First-principles data

higher manganese silicide Mn$_{15}$Si$_{26}$ by DFT-PBEsol → mean atomic volume 11.6 Å³ per atom; vs measured: volume = 12.18 Å³/atom (diffraction)
Ba2ZnWO6 (space group Fm-3m) by rev-vdW-DF2 → mean atomic volume 13.5 Å³ per atom; vs measured: volume = 13.37 Å³/atom (diffraction)
ferberite (FeWO4) (space group P2/c) by PBE+U → mean atomic volume 11.7 Å³ per atom; vs measured: volume = 11.25 Å³/atom (diffraction)
cesium iodate (space group R3m, No. 160) by RPBE → mean atomic volume 26.6 Å³ per atom; vs measured: volume = 20.37 Å³/atom (296 K, diffraction)
powellite (calcium molybdate) by SCAN → mean atomic volume 12.8 Å³ per atom; vs measured: volume = 12.98 Å³/atom (diffraction)
ClInS$_{4}$Sb$_{2}$ (space group C2/m, No. 12) by DFT-HSE06 → mean atomic volume 25.4 Å³ per atom; vs measured: volume = 24.32 Å³/atom (293 K, diffraction)
YbTe (space group Fm-3m) by rev-vdW-DF2 → mean atomic volume 30.2 Å³ per atom; vs measured: volume = 32.25 Å³/atom (diffraction)
chromic sulfate (space group R$\bar{3}$, No. 148) by HSEsol → mean atomic volume 12.2 Å³ per atom; vs measured: volume = 12.30 Å³/atom (diffraction)